Calculated properties

cubic strontium titanium trioxide [Pm-3m] by r2SCAN meta-GGA => average electron effective mass 0.69 m_0 [experiment: electron mass 1.5 mₑ (a cyclotron mass, at a low temperature, by quantum oscillations, on electron-doped single crystals)]
delafossite CuTaN2 [R-3m] by HSE06 hybrid DFT => calculated direct band gap 1.75 eV, calculated SOC-corrected band gap 1.45 eV, calculated Eg^dir (with SOC) 1.74 eV [experiment: optical gap 1.5 eV (powder, diffuse reflectance)]
EuNi₅In [R-3m] by r2SCAN meta-GGA => avg. Bader vol. (Eu) 16.9 Å^3, avg. Bader vol. (Ni) 13.2 Å^3, avg. Bader vol. (In) 18.2 Å^3
Sc₃TiTa₃N₈ [R-3m] by r2SCAN meta-GGA => optical dielectric constant (real part, 633 nm) -3.4, ε″(633 nm) 4.9